DFT results

With r²SCAN, we obtain for As1 Nb1 O5 (P4/n) a mean atomic volume of 12.6 A^3/atom.
Calculations on Bi1 Cs1 Li2 (Fm-3m) with r²SCAN+rVV10 yield a mean atomic volume of 29.2 A^3/atom.
With r²SCAN+U+rVV10, we obtain for Cl6 Cr1 Mo1 (R-3) a mean atomic volume of 21.3 A^3/atom.
Calculations on K3O(OH) (R3c) with r²SCAN yield a mean atomic volume of 17.8 A^3/atom.
With PBE, we obtain for gamma-titanium monohydride (P4_2/mmc) a mean atomic volume of 10.0 A^3/atom.
Calculations on chromous fluoride (P2_1/c) with r²SCAN+rVV10 yield a mean atomic volume of 12.8 A^3/atom. Measurements on it find a volume of 12.96 Å³/atom (diffraction).
Calculations on B1 O2 Ta2 (P-3m1) with r²SCAN+rVV10 yield a mean atomic volume of 11.9 A^3/atom.
Calculations on Cl1 Eu1 O4 Sb2 (P4/mmm) with r²SCAN+rVV10 yield a mean atomic volume of 15.7 A^3/atom.
With r²SCAN+rVV10, we obtain for Ti5Se4S2Cl8 (P3) a mean atomic volume of 26.1 A^3/atom.
With r²SCAN, we obtain for LiCaAl (Imma) a mean atomic volume of 23.0 A^3/atom.
Calculations on Ca2 Cl6 Mo1 (Imma) with r²SCAN+U yield a mean atomic volume of 26.2 A^3/atom.
With r²SCAN, we obtain for C1 N1 Np1 Zr1 (P4/nmm) a mean atomic volume of 14.1 A^3/atom.
With rev-vdW-DF2, we obtain for Br2 Pb2 Te1 (R-3m) a mean atomic volume of 35.2 A^3/atom.
Calculations on F3 O3 Tl3 W1 (Pc) with r²SCAN+rVV10 yield a mean atomic volume of 17.8 A^3/atom.
With r²SCAN+rVV10, we obtain for Br6 Cu2 Ti1 (C2/m) a mean atomic volume of 26.2 A^3/atom.
With r²SCAN+rVV10, we obtain for Cs2TlSbCl6 (C2/m) a mean atomic volume of 34.5 A^3/atom.